Compound	Space group	Case	Method	Remark	Result	measured
Cu$_{2}$MgGeTe$_{4}$	I$\bar{4}$2m	at 4 GPa	PET-OMat-S (machine-learned potential)	without LO-TO splitting	top zone-centre optical mode 283 cm-1	-
Co$_{6}$NbTa	Fm$\bar{3}$m	-	PBEsol	-	lowest optical phonon frequency at Γ (imaginary shown as negative) 97.25 cm-1; EPC constant λ 0.186; conduction-electron mean free path at 300 K 9.709 nm	-
AlCu$_{2}$PdPt$_{2}$Ti$_{3}$	Amm2	-	r2SCAN+rVV10+SOC	-	near-Fermi-level density of states (DOS, window half-width ≈ 0.2 eV) 0.854 states/eV per atom	-
LuSeCl	F$\bar{4}$3m	-	PBEsol	-	index of refraction at 193 nm 2.010; extinction coefficient at 193 nm 1.911; zero-frequency electronic refractive index (directional average) 2.486; birefringence Δn (n$_{e}$ − n$_{o}$) 0.000	-
SrCaNCl	R-3m	-	PBEsol	-	elastic stiffness coefficient c$_{33}$ 103.3 GPa; elastic stiffness coefficient c$_{44}$ 32.30 GPa; Voigt-Reuss-Hill Poisson ratio ν$_{VRH}$ 0.245; isotropic aggregate V$_{P}$ 5.407 km/s; transverse acoustic velocity v$_{T}$ in polycrystalline form 3.144 km/s; θ$_{D}$ from elastic constants 380.4 K	-
Ta2GaGe	R3m	-	HSE06	without LO-TO splitting	top zone-centre optical mode 238 cm-1	-
Ga$_{5}$InP$_{3}$Sb$_{3}$	P3m1	biaxially strained by -2% in the (11$\bar{2}$0) plane	r2SCAN	-	cell length a 4.079 angstrom; cell parameter along the c axis 20.21 angstrom; ρ 5.170 g/cm^3; avg. NN distance r$_{NN}$ 2.459 angstrom; minimum first-shell distance around Ga 2.343 angstrom; longest center-to-vertex distance in the Ga coordination polyhedron 2.622 angstrom	-
Sn$_{2}$Al$_{2}$Se$_{3}$S	Fmm2	-3% uniaxial strain parallel to [010]	HSE06	-	near-Fermi-level density of states (DOS, window half-width ≈ 0.2 eV) 0.218 states/eV per atom; strain energy E$_{s}$ 1.893 meV/atom; axial stress under uniaxial loading (tensile positive) -0.907 GPa	-
AlGa$_{2}$P$_{2}$As	P$\bar{3}$m1	at 1.5 GPa	HSE06	-	average volume per atom 17.0 Å³ per atom	-
Ge$_{2}$Sn$_{5}$C	Pmm2	-	PET-OMat-S (machine-learned potential)	-	lowest optical phonon frequency at Γ (imaginary shown as negative) 30.49 cm-1	-
9R-barium ruthenate	-	-1.6% uniaxial strain parallel to [0001]	PET-MAD-S 1.6 (machine-learned potential)	-	average volume per atom 13.6 Å³ per atom	unstrained BaRuO3 (R-3m): volume = 13.78 Å³/atom (diffraction)
antiperovskite Ca$_{3}$NSb	-	at 4.5 GPa	PBEsol	-	cell length a 4.701 angstrom; ρ 4.091 g/cm^3; avg. NN distance r$_{NN}$ 2.545 angstrom; minimum first-shell distance around Ca 2.351 angstrom; longest center-to-vertex distance in the Ca coordination polyhedron 2.351 angstrom; relative change in volume ΔV/V$_{0}$ -6.116 %	Ca3NSb (cubic antiperovskite, Pm-3m) at ambient pressure: a = 4.854 Å